We ran PBEsol on Cu5Ni4 (space group I4/mmm) and found that its net spin moment is 0.06 μB/atom.
When tetragonal Sr₆CSCl₆ (space group P4/mmm) is calculated with PBEsol, the ΔHf is -1.86 eV atom⁻¹.
When rhombohedral ZnIrF₆ (space group R-3) is calculated with r²SCAN, the ΔHf is -2.01 eV atom⁻¹.
We ran r²SCAN+D3(BJ) on monoclinic Ag₂N₂C₂SO (space group Pm) and found that its calculated minimum direct band gap is 2.676 eV.
When orthorhombic La₂LuNiAl₃Ge₂ (space group Amm2) (under uniaxial strain of +2% in the [010] direction) is calculated with r²SCAN, the volume is 21.1 Å^3/atom.
When orthorhombic TiSe (titanium monoselenide) (space group Pnma) (-3.6% equibiaxial strain in (001)) is calculated with HSE06, the calculated bandgap is 0.00 eV.
When triclinic Ag₂InAlSSe₃ (space group P1) is calculated with PBE0, the calculated bandgap is 2.40 eV.
We ran MS2 on Cd3SnS2Se2 (space group Pmm2) (on the lattice of Pb3SnS2Se2) and found that its mean density of states in a window of roughly ±0.2 eV centred on EF is 0.086 states/eV per atom.
When monoclinic Mg₆Te₅Se (space group C2/m) (under uniaxial strain of -3.6% in the [010] direction) is calculated with PBEsol, the E_strain is 9.034 meV/atom and the tension-positive uniaxial stress is -3.304 GPa.
When trigonal Zn₅HgSe₃Te₃ (space group P3m1) (+2.25% shear deformation between [11-20] and [1-100]) is calculated with HSE06, the calculated minimum direct band gap is 1.113 eV, the E_strain is 0.977 meV/atom and the shear stress is 0.505 GPa.
We ran GFN1-xTB (tight binding) on trigonal SiBi₄Te₇ (space group P-3m1) (external pressure of 4 GPa) and found that its volume is 27.0 Å^3/atom.
We ran HSEsol on β-tin monosulfide (under uniaxial strain of -1.6% in the [010] direction) and found that its calculated bandgap is 0.58 eV. Measurements on unstrained SnS (Pnma) find a band gap of 1.01 eV (powder, diffuse reflectance spectroscopy).
We ran CHGNet 0.3.0 (machine-learned potential) on orthorhombic Ta₆CrMo₅ (space group Immm) (+1.5% equibiaxial strain in (010)) and found that its E_strain is 3.408 meV/atom and its mean in-plane normal stress in the tension-positive convention is 2.120 GPa.
When Ba2Ca2AsBiS (space group I4mm) is calculated with HSE06, the ΔHf is -1.46 eV atom⁻¹.
We ran r²SCAN on tetragonal Al₄GaSb₅ (space group I-4) and found that its harmonic average of the effective mass of holes over crystal directions is 0.175 m_0, its G_Hill is 32.78 GPa, its Hill-averaged Young's modulus is 82.15 GPa, its second-order elastic constant C11 is 92.96 GPa and its second-order elastic constant C12 is 33.62 GPa.
We ran r²SCAN on cubic AsTe (space group Fm-3m) (under uniaxial strain of +1% in the [001] direction) and found that its mean density of states in a window of roughly ±0.2 eV centred on EF is 0.485 states/eV per atom, its mean carrier speed at the Fermi energy is 15.75 10⁵ m/s, its E_strain is 0.943 meV/atom and its tension-positive uniaxial stress is 1.264 GPa.